* CeOsPN (P4/nmm): r²SCAN density 9.46 g/cm^3, energy above the convex hull of competing phases 13 meV atom⁻¹, atomisation energy per atom 6.23 eV atom⁻¹, DOS at EF 0.25 per eV per atom
* ScZrN2 (P4/mmm): r2SCAN, harmonic lowest zone-center optical phonon frequency from r2SCAN (imaginary modes shown as negative) 246 cm^-1, highest optical phonon frequency at the Gamma point calculated with r2SCAN without LO/TO splitting 502 cm^-1, softest cell-doubling zone-boundary phonon in r2SCAN (imaginary frequencies given as negative) 152 cm^-1, frequency of the leading phonon instability in r²SCAN (negative, 0 if no mode is unstable) 0 cm^-1, r²SCAN maximum phonon frequency ω_max 589 cm^-1, mean phonon wavenumber at the r²SCAN level 364 cm^-1
* monoclinic HfO2 (P21/c): r²SCAN formation energy from the elements -3.84 eV atom⁻¹ [experiment: formation enthalpy -1117 kJ/mol (298 K)]
* Sc2Ir6B (Fm-3m), (111) surface: RPBE DFT-RPBE CO adsorption energy -2.135 eV
* Ag16Cd7VSi8O32 (P1): r²SCAN calculated Eg 0.00 eV
* Cs3Mo15Te17 (P63/m): r²SCAN shear modulus μ 14 GPa, modulus of elasticity 35 GPa
* α-silicon nitride, Cd at the Si position: r2SCAN, against HSE06's band edges defect-related photoluminescence (PL) peak energy 3.53 eV, classical capture barrier 4.18 eV
* Zn2SnO4 (P4322), (001) surface: r²SCAN γ_surf 1.22 J/m2
* sulvanite copper niobium sulfide: HSE06 calculated minimum vertical gap between the valence and conduction bands 3.12 eV
* Ca8La8Fe8Sn7RuO48 (P1): r2SCAN+U shear modulus μ 80 GPa, modulus of elasticity 208 GPa
* lutetium molybdate (Pbcn), Ga at the Lu position: r2SCAN, against HSE06's band edges donor CTL below the CB minimum 4.61 eV, ionization energy of the deepest defect level, measured from the nearer band edge 0.87 eV
* (01-11) germanium ditelluride surface (P-3m1): r2SCAN+rVV10 γ_surf 0.36 J/m2
* Hg2SeS (P3m1): HSE06 bulk modulus K at the HSE06 level 54 GPa, G_HSE06 17 GPa, Young's modulus E from the HSE06 hybrid functional 45 GPa
* pyrochlore holmium titanate: HSE06 (remark: 4f levels left out) calculated minimum vertical gap between the valence and conduction bands 4.49 eV, calculated band gap in the presence of spin-orbit coupling 4.48 eV
* Bi4As2S3 (C2/m): r2SCAN+rVV10 density 7.32 g/cm^3, energy above the convex hull of competing phases 87 meV atom⁻¹, atomisation energy per atom 3.00 eV atom⁻¹, DOS at EF 0.06 per eV per atom
* Pd7B3 (P63mc): r²SCAN E_surf for the lowest-energy termination of the most easily formed face in the B-rich limit 1.54 J/m2, work function of the most stable termination of the lowest-energy surface in the B-rich limit 4.49 eV
* (0001) platinum dibismuthide surface (P31m): r2SCAN+D4 γ_surf 0.33 J/m2
* CuPt-ordered GaAlAs2 (R3m): HSE06 bulk modulus K at the HSE06 level 74 GPa, G_HSE06 46 GPa, Young's modulus E from the HSE06 hybrid functional 114 GPa
* Li5AlSi2O8 (C2): r²SCAN density 2.52 g/cm^3, energy above the convex hull of competing phases 18 meV atom⁻¹, atomisation energy per atom 5.49 eV atom⁻¹
* (10-12) Ti10Ga3Sb3 surface (P-62m): r²SCAN workfunction 4.19 eV
* BaZn(CO3)F2 (P63/m): HSE06 calculated minimum vertical gap between the valence and conduction bands 7.21 eV, calculated band gap in the presence of spin-orbit coupling 7.15 eV
* Hf4NiGe4 (C2/m), (11-2) surface, no spin: PBEsol workfunction 4.43 eV
* (111) CeIn3 surface (Pm-3m): RPBE DFT-RPBE adsorption energy E_ads of H 0.02 eV
* CuPt2S4 (P2/m): r2SCANh calculated Eg 0.81 eV